Calculated properties

Ag2HgI6Sn (P1) / r²SCAN+rVV10 / average volume per atom: 36.8 Å³ per atom
Ag3BiF8 (P2) / r2SCAN / average volume per atom: 18.6 Å³ per atom
Mn5Ti4V (P4/mmm) / r2SCAN / average volume per atom: 13.7 Å³ per atom
BaCuF5 (Immm) / r2SCAN / average volume per atom: 13.7 Å³ per atom
AlSnTi4 (C2/m) / r2SCAN / average volume per atom: 17.4 Å³ per atom
Cl8NaPb2Pu (P2/m) / r²SCAN+U / average volume per atom: 31.0 Å³ per atom
Ba3Bi2PuO9 (P-3m1) / r2SCAN / average volume per atom: 17.3 Å³ per atom
Cu12Zn3Ge (P4/mmm) / r2SCAN / average volume per atom: 12.0 Å³ per atom
C11H8N2S (P2_1) / r²SCAN+rVV10 / average volume per atom: 10.1 Å³ per atom; vs expt.: volume 10.68 Å³/atom (150 K, diffraction)
Ba2Ca3Sn4 (P2_1/c) / r2SCAN / average volume per atom: 34.9 Å³ per atom
Cs3O16P3Re4 (P-43m) / r2SCAN / average volume per atom: 17.5 Å³ per atom
Cs2H5K3 (C2/m) / r²SCAN+rVV10 / average volume per atom: 26.0 Å³ per atom
C12H14Cl4N2Pt (P-1) / r²SCAN+rVV10 / average volume per atom: 10.8 Å³ per atom; vs expt.: volume 11.15 Å³/atom (173 K, diffraction)
Ge2V (Fddd) / r2SCAN / average volume per atom: 14.7 Å³ per atom
Cu4F8Na (C2/m) / r²SCAN+U / average volume per atom: 14.0 Å³ per atom
K4P4O12·2H2O (P-1) / r2SCAN / average volume per atom: 14.2 Å³ per atom; vs expt.: volume 14.23 Å³/atom (diffraction)
TlAgHfS3 (P21/m) / r2SCAN / average volume per atom: 23.3 Å³ per atom
Ag2AlAu4Y (R-3m) / r2SCAN / average volume per atom: 18.4 Å³ per atom
In4IrSr (Cmcm) / r2SCAN / average volume per atom: 24.4 Å³ per atom
AlMgSc6 (P4/mmm) / r2SCAN / average volume per atom: 23.1 Å³ per atom
Ca2Pt (Fm-3m) / r2SCAN / average volume per atom: 27.8 Å³ per atom
Sc4AgGaAl2 (R-3m) / r2SCAN / average volume per atom: 19.4 Å³ per atom
Au2Bi2In2Rh (C2/m) / r2SCAN / average volume per atom: 23.9 Å³ per atom
C13H18N2O3Sn (P-1) / r²SCAN+rVV10 / average volume per atom: 8.8 Å³ per atom